{"compound": "GdSH", "space_group": "P4/nmm", "system": "at 6 GPa", "method": "GGA-PBEsol", "volume [Å³/atom]": 14.3}
{"compound": "PtIrBaO6", "space_group": "P312, #149", "system": "+1% biaxial strain parallel to (0001), zero out-of-plane strain", "method": "r²SCAN", "largest spin moment on one atom [μB]": 1.363, "energy relative to the unstrained cell [meV/atom]": 2.301, "mean in-plane stress, positive in tension [GPa]": 2.775}
{"compound": "In3BN2As2", "space_group": "Pmm2, #25", "method": "HSE", "theoretical band gap [eV]": 0.00}
{"compound": "Sc2C", "space_group": "P-3m1, #164", "system": "external pressure of 16 GPa", "method": "r²SCAN", "density of states within about 0.2 eV of the Fermi level [states/eV per atom]": 0.659, "mean Fermi velocity [10⁵ m/s]": 2.170}
{"compound": "GaMn2VO6", "space_group": "R3, #146", "system": "+1.6% biaxial strain parallel to (0001)", "method": "HSE", "largest spin moment on one atom [μB]": 4.270}
{"compound": "ZnNi2Co", "space_group": "P4mm, #99", "method": "GGA-PBEsol", "lowest optical phonon at the zone centre (negative if imaginary) [cm⁻¹]": 144.4}
{"compound": "NiCr2SnO6", "space_group": "R3", "system": "-0.75% biaxial strain in the (11-20) plane", "method": "GGA-PBEsol", "net moment [μB/atom]": 0.40}
{"compound": "TiSe2", "space_group": "R-3m", "method": "r2SCAN+D3(BJ)", "volume [Å³/atom]": 23.9, "measured": "TiSe2 (P-3m1): volume 21.60 Å³/atom (diffraction)"}
{"compound": "PtRh2Lu3", "space_group": "P4/mmm, #123", "method": "HSE", "remark": "doubtful", "density of states within about 0.2 eV of the Fermi level [states/eV per atom]": 0.421}
{"compound": "Al2GaN3", "space_group": "P3m1, #156", "method": "GGA-PBEsol", "volume [Å³/atom]": 10.8}
{"compound": "CO2", "space_group": "P42/mnm, #136", "system": "external pressure of 6 GPa", "method": "DFT-LDA", "remark": "doubtful", "hole mass (harmonic mean over directions) [m_e]": 1.780}
{"compound": "Ti7HfB4N4", "space_group": "Cm, #8", "method": "PET-OMat-S (machine-learned potential)", "volume [Å³/atom]": 10.5}
{"compound": "Li2SrBaS2F2", "space_group": "P4mm, #99", "method": "SevenNet-0 (machine-learned potential)", "volume [Å³/atom]": 19.2}
{"compound": "Ir7Sn", "space_group": "Fm-3m", "method": "HSE", "remark": "without LO-TO splitting", "top optical phonon [cm-1]": 227}
{"compound": "MoLiK2O3F3", "space_group": "R3, #146", "method": "r²SCAN", "volume [Å³/atom]": 15.0}
{"compound": "C6Cl3F3", "space_group": "C2/c, #15", "method": "rev-vdW-DF2", "mean electron mass [m_e]": 0.65}